DFT results

formula & space group & case & theory & remark & result & measured \\
\hline
Al4NP2Sb & P1 & - & DFT-r2SCAN & - & N(E) within ~0.4 eV of E$_F$ 0.116 states/eV per atom; energy relative to the Pm ordering with 46% unlike pairs -18.77 meV atom⁻¹ & - \\
SnGeO$_2$ & Pc, monoclinic & - & r2SCAN+rVV10 & - & min. Ge–1NN distance 1.886 angstrom; longest Ge–neighbour distance in the first coordination sphere 1.937 angstrom & - \\
Ti$_4$AlC$_2$Te & P-6m2, hexagonal & - & PET-OMAD-S (machine-learned potential) & - & elastic constant C$_{44}$ 100.0 GPa; Voigt-Reuss-Hill Poisson ratio ν$_{VRH}$ 0.231; longitudinal sound speed in the polycrystalline material 6.823 km s⁻¹; polycrystalline shear wave velocity 4.036 km s⁻¹; Debye temperature from elastic wave velocities 549.2 K & - \\
MnRhCl6 & C2 & spins 120° spiral & rev-vdW-DF2 & - & average nearest-neighbor distance 2.322 angstrom & - \\
Pb3ZnS4 & R-3m & - & DFT-r2SCAN & - & calculated E$_g$ 0.45 eV & - \\
Pd8Ga2Bi & C2/m & - & SevenNet-0 (machine-learned potential) & - & E$_{form}$ -0.44 eV per atom & - \\
HfMnAu$_6$ & C2/m, monoclinic & under uniaxial strain of +2.4% in the [010] direction & DFT-HSE06 & - & calculated E$_g$ 0.00 eV & - \\
AgCu$_2$GaS$_4$ & Pmn2$_1$, orthorhombic & under uniaxial strain of -1% in the [001] direction & BLYP & - & N(E) within ~0.4 eV of E$_F$ 0.665 states/eV per atom & - \\
MgCdZn$_2$Te$_4$ & Amm2, orthorhombic & - & DFT-PBEsol & - & mean atomic volume 30.8 Å³/atom & - \\
RuCo$_2$IrRh$_2$Al$_6$ & Pmm2, orthorhombic & 17% unlike-species pairs, Pmm2 ordering & DFT-r2SCAN & - & total magnetic moment per atom 0.06 μ_B/atom & - \\
Nb$_7$Co$_6$ mu phase & - & external pressure of 8 GPa & DFT-PBEsol & - & N(E) within ~0.4 eV of E$_F$ 1.023 states/eV per atom & - \\
TaMnNiRh & I-4m2, tetragonal & at the lattice parameters of TaMnIrRh & DFT-PBEsol & - & compression modulus 146 GPa & - \\
NaSbO3 & Cmcm & - & HSE06@PBE & - & calculated lowest direct bandgap 2.519 eV & NaSbO3 (ilmenite, R-3): band gap = 3.6 eV \\
As4S5 & P21/m & - & optPBE-vdW & - & mean atomic volume 26.8 Å³/atom & volume = 25.17 Å³/atom (diffraction) \\
FeCuSi & Cmcm & - & HSEsol & - & N(E) within ~0.4 eV of E$_F$ 0.245 states/eV per atom; largest local spin magnetic moment μ$_{spin}$ 2.633 μ_B & - \\
Ca$_2$LaNbO$_6$ & C2/m, monoclinic & - & evGW@r2SCAN & - & calculated lowest direct bandgap 5.596 eV & - \\
Lu$_2$AlNbO$_7$ & Cm, monoclinic & - & HSEsol & - & calculated lowest direct bandgap 5.764 eV & - \\
BeHgSnSe4 & I-4 & - & DFT-r2SCAN & - & mean atomic volume 26.2 Å³/atom & - \\
alpha-Sr2CrO4 & I4/mmm & - & DFT (LDA) & - & N(E) within ~0.2 eV of E$_F$ 0.394 states/eV per atom; spin polarization near E$_F$ 87.95 %; largest local spin magnetic moment μ$_{spin}$ 1.626 μ_B & - \\
UReB$_3$ & P6$_3$/mmc, hexagonal & under biaxial strain of +2.4% in the (0001) plane & SevenNet-l3i5 (machine-learned potential) & - & ΔE vs. the undeformed cell 21.82 meV atom⁻¹; half-trace of the in-plane stress tensor (compression negative) 12.60 GPa & - \\
RuFe$_2$ZnC & P4/mmm, tetragonal & - & TM & - & total magnetic moment per atom 0.79 μ_B/atom & - \\
Lu$_2$SSe$_2$ & C2/m, monoclinic & C2/m-type ordering & DFT-PBEsol & doubtful: it relaxed to a cell whose proportions differ from the given one's by over 8% & harmonic average of the effective mass of holes over crystal directions 0.338 mₑ; energy per atom referenced to the Immm atomic arrangement -13.41 meV atom⁻¹ & - \\
NaCrSe$_2$ & P-3m1, trigonal & external pressure of 3 GPa & r2SCAN+SOC & - & total magnetic moment per atom 0.75 μ_B/atom & NaCrSe2 (R-3m) at ambient pressure: saturation moment per atom = 0.75 μB (single crystal, in a saturating field, 2 K, SQUID magnetometry) \\
Al$_4$AsSb$_3$ & Pc, monoclinic & - & PBE0 & - & calculated E$_g$ 2.29 eV & - \\
CoIr$_3$Ge$_2$ & P-6m2, hexagonal & external pressure of 2 GPa & DFT-PBEsol & - & mean atomic volume 13.5 Å³/atom & - \\
Hg2Zn2Se3Te & C2 & on the lattice of Cd2Zn2Se3Te & DFT-HSE06 & - & calculated E$_g$ 0.98 eV & - \\
C2H4O2 & Pna21 & - & rVV10 & - & calculated E$_g$ 5.02 eV & - \\
Ca4NiO6 & R-3c & - & DFT-PBEsol & - & compression modulus 122 GPa & - \\
Co2In3Ni2 & R3m & - & DFT-PBEsol & - & crystallographic density D$_x$ 8.899 g/cm3; average nearest-neighbor distance 2.543 angstrom; lattice parameter a 2.949 angstrom; lattice parameter c 43.09 angstrom; mean bond length between the In site and its 12 nearest neighbours 2.909 angstrom & - \\
Ba$_2$CdF$_6$ & I4/mmm, tetragonal & - & DFT-r2SCAN & doubtful & harmonic average of the effective mass of holes over crystal directions 4.101 mₑ & - \\
V$_2$Ta$_3$Si$_4$ & P2$_1$/c, monoclinic & - & optB88-vdW & doubtful: it includes the strain energy of another functional's geometry & E$_{form}$ -0.43 eV per atom & - \\
MgZnSe$_2$ & Fdd2, orthorhombic & - & DFT-HSE06 & - & calculated E$_g$ 3.00 eV & - \\